Simulation summary

- HgZn2S3 (Cmc21): r2SCAN+rVV10 minimum optical phonon frequency at q = 0 36 cm^-1, ω_max(Γ) with LO–TO splitting 344 cm^-1
- TlNdS2 (R-3m, No. 166): r2SCAN+rVV10 volume per atom 27.6 A^3/atom
- MgNi2Si2 (I4/mmm, No. 139): r2SCAN meta-GGA total magnetic moment per atom 0.00 μB/atom
- PbIn2S4 (Fd-3m, No. 227): r2SCAN+rVV10 volume per atom 25.8 A^3/atom; vs experimental value: PbIn2S4 (Pnma): volume 22.13 Å³/atom (diffraction)
- LiCuCN2 (Cmme): r2SCAN meta-GGA ion-clamped dielectric constant 3.91, minimum optical phonon frequency at q = 0 26 cm^-1, ω_max(Γ) with LO–TO splitting 2235 cm^-1
- Li3Au(OH)2 (Pmmn): r2SCAN+D4, averaged at 300 K average effective mass of holes 0.54 m₀
- titanium phosphide (TiP) (P6_3/mmc, No. 194): r2SCAN meta-GGA intrinsic resistivity at 300 K 27.6 μΩ cm
- LuZrSb (I4/mmm): r2SCAN+rVV10, from the Fermi surface average plasma frequency 3.45 eV